Computed values

| Formula | Symmetry | System | lab value | Functional | Volume per atom [Å³/atom] |
|---|---|---|---|---|---|
| MgHgS2 | P-4m2 | -3% uniaxial strain along [100] | - | DFT-r2SCAN | 24.0 |
| MgGa2Te2Se2 | C2 | - | - | DFT-r2SCAN | 29.1 |
| HfZrS3Se | Cm | - | - | r²SCAN+D3(BJ)-ATM | 23.5 |
| Si3C | P3m1 | at 10 GPa | - | GAM | 13.4 |
| Ag2In | R3m | - | - | BEEF-vdW | 20.9 |
| β-Nb2N | P-31m | - | - | PET-OMat-S (machine-learned potential) | 13.8 |
| Lu2BiPO8 | C2 | - | - | SevenNet-0 (machine-learned potential) | 12.1 |
| ScZrW4 | F-43m | -2.25% biaxial strain in the (111) plane | - | DFT-HSE06 | 17.8 |
| PtRh2 | P-3m1 | - | - | r²SCAN+rVV10 | 14.2 |
| PtAl7 | P2/m | - | - | HSEsol+SOC | 15.4 |
| Al2CTe | I-42d | - | - | rMS-RPBEl | 18.9 |
| Cr7Ge | Pm-3 | - | - | BEEF-vdW | 11.9 |
| AgHg2BSe4 | Pmn21 | - | - | DFT-r2SCAN | 24.1 |
| D022 TaPd3 | I4/mmm | - | volume = 15.01 Å³/atom (diffraction) | DFT-PBEsol | 14.9 |
| WSi2C3 | P63mc | - | - | MACE-MPA-0 (machine-learned potential) | 11.2 |
| ZnCd2HgS3Se | Pm | - | - | HSE12s | 24.9 |
| W2SiP | P4mm | - | - | DFT (LDA) | 13.6 |
| MgZn2Se3 | I-4m2 | -3% biaxial strain in the (001) plane | - | DFT-r2SCAN | 23.2 |
| Lu3Ni2O6 | I4/mmm | - | - | PET-OMat-S (machine-learned potential) | 11.5 |
| scheelite CaWO4 | - | - | volume = 13.02 Å³/atom (298 K, diffraction) | SevenNet-l3i5 (machine-learned potential) | 13.6 |
| Ca2HgGe | Fm-3m | - | - | DFT-r2SCAN | 25.2 |
| Al3P2As | P3m1 | - | - | DFT-r2SCAN | 21.2 |
| Zr3Au2Ga | P4/mmm | - | - | DFT-HSE06 | 19.1 |
| MgLaPt2Al2 | P-3m1 | - | - | r²SCAN+SOC | 19.7 |
| Sn2GeSi | P-4m2 | - | - | DFT-r2SCAN | 27.9 |
| Ga4AlSb5 | Imm2 | - | - | DFT (LDA) | 28.0 |
| B7P2Bi3Sb2 | R3m | - | - | DFT-HSE06 | 17.0 |
| half-Heusler HfPtGe | F-43m | - | - | DFT-PBEsol | 19.0 |
| MgCd5S2Te4 | P3m1 | at 1.5 GPa | - | DFT-HSE06 | 30.5 |
| Zn3HgS2Se2 | C2 | - | - | MACE-MPA-0 (machine-learned potential) | 23.5 |
| La2Pd2GeAs | P-6m2 | at 2 GPa | - | PET-OMat-S (machine-learned potential) | 22.4 |
| MgLaNO | Pmc2_1 | - | - | SevenNet-0 (machine-learned potential) | 16.7 |